DFT results

Experiment gives unstrained MnS (alabandite, Fm-3m) a density of 4.053 g/cm³ (calculated from cell, X-ray cell). Calculations on MnS (space group I-4m2) ((001) biaxial strain, ε = -2%) with PBE yield a lattice constant a of 3.839 Å, a lattice constant c of 5.531 Å, a density of 3.545 g/cm³, a mean distance to the nearest neighbour of 2.366 Å, a shortest distance from S to its first shell of neighbours of 2.366 Å and a longest distance from S to its first shell of neighbours of 2.366 Å.
Calculations on AgCl$_{6}$Cs$_{2}$Ga (space group P-3m1) ([0001] axis strained uniaxially by +0.8%) with PBE yield a lattice constant a of 7.401 Å, a lattice constant c of 6.790 Å, a density of 3.382 g/cm³, a mean distance to the nearest neighbour of 2.707 Å, a shortest distance from Ag to its first shell of neighbours of 2.782 Å and a longest distance from Ag to its first shell of neighbours of 2.782 Å.
Calculations on N$_{2}$NbTa (space group Cm) ([001] axis strained uniaxially by +2.4%) with LDA yield a lattice constant a of 10.32 Å, a lattice constant b of 5.732 Å, a lattice constant c of 5.289 Å, a density of 11.19 g/cm³, a mean distance to the nearest neighbour of 2.077 Å and a shortest distance from Nb to its first shell of neighbours of 2.038 Å.
Calculations on N$_{5}$Nb$_{2}$Ta$_{3}$ (space group Cm) with PBEsol yield a lattice constant a of 12.53 Å, a lattice constant b of 2.928 Å, a lattice constant c of 5.824 Å, a density of 12.47 g/cm³, a mean distance to the nearest neighbour of 2.209 Å and a β of the conventional cell of 95.60 °.
When V (Im-3m) is measured, a = 3.027 Å (polycrystal, grazing-incidence X-ray diffraction) and the density is 6 g/cm³ (cubic). Calculations on body-centered cubic V with PBEsol yield a lattice constant a of 2.966 Å, a density of 6.481 g/cm³ and a mean distance to the nearest neighbour of 2.569 Å.
With LDA, we obtain for SnSi2O6 (space group C2) a lattice constant a of 9.036 Å, a lattice constant b of 4.769 Å, a lattice constant c of 5.610 Å, a density of 3.721 g/cm³, a mean distance to the nearest neighbour of 1.654 Å and a β of the conventional cell of 90.63 °.
In the lab, CuO6Sr2Te (I4/m) shows a = 5.432, c = 8.467 Å (powder XRD). With r2SCAN, we obtain for double perovskite CuO$_{6}$Sr$_{2}$Te a lattice constant a of 5.424 Å, a lattice constant c of 8.547 Å, a density of 6.108 g/cm³, a mean distance to the nearest neighbour of 2.072 Å, a shortest distance from O to its first shell of neighbours of 1.916 Å and a longest distance from O to its first shell of neighbours of 1.978 Å.
With PBEsol, we obtain for S$_{5}$TaV (space group Pm) a lattice constant a of 4.595 Å, a lattice constant b of 4.152 Å, a lattice constant c of 7.353 Å, a density of 4.645 g/cm³, a mean distance to the nearest neighbour of 2.286 Å and a β of the conventional cell of 91.60 °.
With PBE, we obtain for F$_{6}$KNaZn$_{2}$ (space group Fm-3m) (P = 6 GPa) a lattice constant a of 7.990 Å, a density of 3.996 g/cm³, a mean distance to the nearest neighbour of 2.163 Å, a shortest distance from K to its first shell of neighbours of 2.825 Å, a longest distance from K to its first shell of neighbours of 2.825 Å and a change in volume of -6.707 %.
In experiments on unstrained BeF2 (amorphous), the density is 1.986 g/cm³ (298 K). In experiments on unstrained BeF2 (quartz type, P3121), a = 4.75, c = 5.188 Å. With PBEsol, we obtain for alpha-quartz BeF$_{2}$ ((0001) biaxial strain, ε = -0.75%) a lattice constant a of 4.709 Å, a lattice constant c of 5.202 Å, a density of 2.345 g/cm³, a mean distance to the nearest neighbour of 1.551 Å, a shortest distance from Be to its first shell of neighbours of 1.551 Å and a longest distance from Be to its first shell of neighbours of 1.556 Å.
Calculations on O$_{7}$Sc$_{2}$SiTi (space group Cm) ([100] axis strained uniaxially by +0.5%) with PBEsol yield a lattice constant a of 6.434 Å, a lattice constant b of 8.648 Å, a lattice constant c of 4.946 Å, a density of 3.425 g/cm³, a mean distance to the nearest neighbour of 1.779 Å and a shortest distance from Si to its first shell of neighbours of 1.631 Å.
With PBE, we obtain for Ga5AlPAs5 (space group P3m1) a lattice constant a of 4.021 Å, a lattice constant c of 19.88 Å, a density of 4.660 g/cm³, a mean distance to the nearest neighbour of 2.458 Å, a shortest distance from As to its first shell of neighbours of 2.467 Å and a longest distance from As to its first shell of neighbours of 2.499 Å.
Calculations on AgBr$_{5}$Li$_{4}$ (space group I4/mmm) (P = 1 GPa) with PBE yield a lattice constant a of 3.934 Å, a lattice constant c of 27.77 Å, a density of 4.135 g/cm³, a mean distance to the nearest neighbour of 2.702 Å, a shortest distance from Br to its first shell of neighbours of 2.676 Å and a longest distance from Br to its first shell of neighbours of 2.928 Å.
Experiment gives Li2NiW2O8 (triclinic, P-1) a = 4.904, b = 5.597, c = 5.836 Å (300 K, powder XRD refinement, on the paper's own axes). Calculations on Li2NiW2O8 (space group P-1) (+2% biaxial strain in the (010) plane) with PBE yield a lattice constant a of 5.054 Å, a lattice constant b of 5.616 Å, a lattice constant c of 6.002 Å, a density of 6.674 g/cm³, a mean distance to the nearest neighbour of 1.903 Å and a shortest distance from W to its first shell of neighbours of 1.794 Å.
In the lab, unstrained YTaO4 (phase not stated) shows a density of 7.5 g/cm³ (Nb-activated phosphor). With PBEsol, we obtain for YTaO4 (space group P21) (+1.6% biaxial strain in the (001) plane) a lattice constant a of 5.217 Å, a lattice constant b of 5.263 Å, a lattice constant c of 5.271 Å, a density of 7.744 g/cm³, a mean distance to the nearest neighbour of 2.041 Å and a shortest distance from Y to its first shell of neighbours of 2.176 Å.
With PBEsol, we obtain for Al$_{3}$Ga$_{2}$InN$_{6}$ (space group Cm) ([100] axis strained uniaxially by -1.5%) a lattice constant a of 5.466 Å, a lattice constant b of 9.649 Å, a lattice constant c of 5.185 Å, a density of 5.092 g/cm³, a mean distance to the nearest neighbour of 1.915 Å and a shortest distance from Ga to its first shell of neighbours of 1.952 Å.
In experiments on AlEr3N (Pm-3m), a = 4.698 Å (X-ray powder diffraction). Calculations on AlEr$_{3}$N (space group Pm-3m) with PBEsol yield a lattice constant a of 4.720 Å, a density of 8.572 g/cm³ and a mean distance to the nearest neighbour of 2.555 Å.
With PBE+D3(BJ), we obtain for AlB$_{3}$N$_{4}$ (space group Imm2) a lattice constant a of 2.637 Å, a lattice constant b of 13.30 Å, a lattice constant c of 4.704 Å, a density of 2.324 g/cm³ and a mean distance to the nearest neighbour of 1.499 Å.
Calculations on a sheet of CdZnF4 (+1.2% uniaxial strain along a shortest lattice vector) with PBEsol yield a lattice constant a of 3.329 Å, a lattice constant b of 5.730 Å, a mean distance to the nearest neighbour of 2.081 Å, a height between the outermost atoms of 1.986 Å, a shortest distance from Cd to its first shell of neighbours of 2.234 Å and a longest distance from Cd to its first shell of neighbours of 2.240 Å.
With r2SCAN, we obtain for C$_{4}$MoTi$_{2}$Zr (space group C2/m) ((001) biaxial strain, ε = -1%) a lattice constant a of 10.27 Å, a lattice constant b of 3.104 Å, a lattice constant c of 5.461 Å, a density of 6.412 g/cm³, a mean distance to the nearest neighbour of 2.171 Å and a shortest distance from Ti to its first shell of neighbours of 2.148 Å.
Calculations on GeSi$_{7}$Ti$_{4}$ (space group C2) with r2SCAN yield a lattice constant a of 8.561 Å, a lattice constant b of 8.281 Å, a lattice constant c of 4.811 Å, a density of 4.485 g/cm³, a mean distance to the nearest neighbour of 2.531 Å and a β of the conventional cell of 90.04 °.
With PBE, we obtain for NbW3CN3 (space group Cm) (-3% biaxial strain in the (001) plane) a lattice constant a of 5.553 Å, a lattice constant b of 5.648 Å, a lattice constant c of 5.839 Å, a density of 14.38 g/cm³, a mean distance to the nearest neighbour of 2.154 Å and a shortest distance from Nb to its first shell of neighbours of 2.159 Å.
As measured, unstrained CdO3Sn (perovskite type, Pnma) has a density of 7.615 g/cm³ (X-ray cell volume). Calculations on CdO$_{3}$Sn (space group R32) ((11-20) biaxial strain, ε = -1.5%) with PBE yield a lattice constant a of 5.587 Å, a lattice constant c of 14.36 Å, a density of 7.061 g/cm³, a mean distance to the nearest neighbour of 2.116 Å, a shortest distance from Cd to its first shell of neighbours of 2.200 Å and a longest distance from Cd to its first shell of neighbours of 2.214 Å.
Calculations on HfCoNi2Si4 (space group Pm) (+2% uniaxial strain along [100]) with PBEsol yield a lattice constant a of 5.356 Å, a lattice constant b of 3.643 Å, a lattice constant c of 5.412 Å, a density of 7.512 g/cm³, a mean distance to the nearest neighbour of 2.322 Å and a shortest distance from Co to its first shell of neighbours of 2.192 Å.
Calculations on O$_{9}$Pb$_{3}$Ti$_{2}$Zr (space group P4mm) ((001) biaxial strain, ε = +2%) with PBEsol yield a lattice constant a of 4.032 Å, a lattice constant c of 12.23 Å, a density of 7.957 g/cm³, a mean distance to the nearest neighbour of 2.062 Å, a shortest distance from Ti to its first shell of neighbours of 1.775 Å and a longest distance from Ti to its first shell of neighbours of 2.027 Å.
With PBE, we obtain for Al$_{6}$TiW (space group P4/mmm) ((001) biaxial strain, ε = -2.4%) a lattice constant a of 3.728 Å, a lattice constant c of 8.544 Å, a density of 5.503 g/cm³, a mean distance to the nearest neighbour of 2.636 Å, a shortest distance from Ti to its first shell of neighbours of 2.636 Å and a longest distance from Ti to its first shell of neighbours of 2.827 Å.
With PBE, we obtain for O$_{8}$PbSi$_{3}$ (space group Cmmm) a lattice constant a of 6.115 Å, a lattice constant b of 6.410 Å, a lattice constant c of 5.822 Å, a density of 6.103 g/cm³ and a mean distance to the nearest neighbour of 1.832 Å.
With PBEsol, we obtain for AsBiO$_{6}$Ru$_{2}$ (space group R3) (P = 3 GPa) a lattice constant a of 5.599 Å, a lattice constant c of 12.46 Å, a density of 8.575 g/cm³, a mean distance to the nearest neighbour of 2.036 Å, a shortest distance from Bi to its first shell of neighbours of 2.330 Å and a longest distance from Bi to its first shell of neighbours of 2.454 Å.
Calculations on Ge$_{3}$Si$_{7}$W$_{5}$ (space group Fmm2) ([100] axis strained uniaxially by -1%) with PBE yield a lattice constant a of 4.572 Å, a lattice constant b of 23.11 Å, a lattice constant c of 8.006 Å, a density of 10.47 g/cm³, a mean distance to the nearest neighbour of 2.621 Å and a shortest distance from Ge to its first shell of neighbours of 2.624 Å.
With PBE, we obtain for a sheet of Hf3S5Te a lattice constant a of 6.401 Å, a mean distance to the nearest neighbour of 2.587 Å and a height between the outermost atoms of 3.326 Å.
With PBE, we obtain for C$_{4}$NbTa$_{2}$Ti (space group P2/m) a lattice constant a of 5.445 Å, a lattice constant b of 3.146 Å, a lattice constant c of 5.452 Å, a density of 10.39 g/cm³, a mean distance to the nearest neighbour of 2.218 Å and a β of the conventional cell of 109.5 °.
With PBE+U, we obtain for CrNa$_{2}$O$_{8}$V$_{2}$ (space group Pba2) a lattice constant a of 8.938 Å, a lattice constant b of 8.976 Å and a lattice constant c of 5.285 Å.